First-principles data

formula & space group & case & functional & remark & result & lab value \\
\hline
ordered Zr0.25Ti0.75Si & Pm, #6 & -3.6% uniaxial strain along [100], other dimensions held & PBEsol & - & average DOS within approximately ±0.2 eV of the Fermi level 0.271 states/eV per atom; ΔE vs. the undeformed cell 20.86 meV per atom; applied uniaxial stress (σ > 0 for tension) -12.62 GPa & - \\
WVC2 & Pmm2, #25 & -2.25% biaxial strain in the (100) plane, other dimensions held & r2SCAN & - & average DOS within approximately ±0.2 eV of the Fermi level 0.669 states/eV per atom; ⟨v_F⟩ 3.271 10⁵ m/s; ΔE vs. the undeformed cell 26.14 meV per atom; ⟨σ_∥⟩ (tension positive) -19.73 GPa & - \\
V6GeGa & Pm-3, #200 & - & PBEsol & - & average DOS within approximately ±0.2 eV of the Fermi level 1.621 states/eV per atom; spin polarization P close to the Fermi level -10.06 %; maximum local spin moment 0.168 Bohr magnetons & - \\
Ag3Cu3Sn2 & Pmm2, #25 & +1.5% biaxial strain in the (100) plane, other dimensions held & r2SCAN & - & average DOS within approximately ±0.2 eV of the Fermi level 0.265 states/eV per atom; ⟨σ_∥⟩ (tension positive) 2.650 GPa & - \\
Mo3Si & Pm-3n, #223 & on the lattice of Cr3Si & LDA & doubtful & average DOS within approximately ±0.2 eV of the Fermi level 0.403 states/eV per atom & - \\
SrTi2HfO6 & Imm2, #44 & - & PBEsol & - & average DOS within approximately ±0.2 eV of the Fermi level 0.414 states/eV per atom; spin polarization P close to the Fermi level 93.34 %; maximum local spin moment 0.575 Bohr magnetons & - \\
MgCuO2 & P4mm, #99 & - & PBE+D3(BJ) & - & average DOS within approximately ±0.2 eV of the Fermi level 0.176 states/eV per atom; ⟨v_F⟩ 6.469 10⁵ m/s & - \\
ordered Sn0.375Si0.625 & P3m1, #156 & - & r2SCAN+rVV10 & - & average DOS within approximately ±0.2 eV of the Fermi level 0.209 states/eV per atom & - \\
MnCuCd2 & P4/mmm, #123 & +2.4% biaxial strain in the (001) plane, other dimensions held & PBE & - & average DOS within approximately ±0.2 eV of the Fermi level 0.610 states/eV per atom; spin polarization P close to the Fermi level -51.26 %; maximum local spin moment 3.797 Bohr magnetons; ⟨σ_∥⟩ (tension positive) 3.463 GPa & - \\
β-Co & - & - & PBE & - & average DOS within approximately ±0.2 eV of the Fermi level 1.144 states/eV per atom; ⟨v_F⟩ 3.821 10⁵ m/s; spin polarization P close to the Fermi level -73.84 %; maximum local spin moment 1.715 Bohr magnetons & Co (cubic close-packed (fcc), nanocrystalline, Fm-3m): ordered moment 1.8 μB (film, 21.6 nm, for Co, 300 K, SQUID magnetometry) \\
ZrW2TiSi4 & Pm, #6 & +1.5% biaxial strain in the (001) plane, other dimensions held & PBE & - & average DOS within approximately ±0.2 eV of the Fermi level 0.681 states/eV per atom; ΔE vs. the undeformed cell 8.789 meV per atom; ⟨σ_∥⟩ (tension positive) 6.052 GPa & - \\
Zr2CoAg & Amm2 & - & PBE & - & average DOS within approximately ±0.2 eV of the Fermi level 0.868 states/eV per atom; ⟨v_F⟩ 2.131 10⁵ m/s & - \\
hcp Os & - & - & PBEsol & - & average DOS within approximately ±0.2 eV of the Fermi level 0.570 states/eV per atom; ⟨v_F⟩ 8.018 10⁵ m/s & - \\
Ni4GeSi3 & Pm & -1.2% biaxial strain in the (001) plane & PBEsol & - & average DOS within approximately ±0.2 eV of the Fermi level 0.290 states/eV per atom; ΔE vs. the undeformed cell 3.352 meV per atom; ⟨σ_∥⟩ (tension positive) -3.495 GPa & - \\
L12 Fe3Ga & Pm-3m, #221 & +3% uniaxial strain along [001], other dimensions held & PBEsol & - & average DOS within approximately ±0.2 eV of the Fermi level 0.433 states/eV per atom; ⟨v_F⟩ 2.760 10⁵ m/s; maximum local spin moment 2.417 Bohr magnetons; ΔE vs. the undeformed cell 6.919 meV per atom; applied uniaxial stress (σ > 0 for tension) 6.375 GPa & unstrained Fe3Ga (Fm-3m): ordered moment 2.5 μB (for Fe) \\
PbZnSSe & P4/mmm & at 2 GPa & PBE & - & average DOS within approximately ±0.2 eV of the Fermi level 0.215 states/eV per atom; ⟨v_F⟩ 7.144 10⁵ m/s & - \\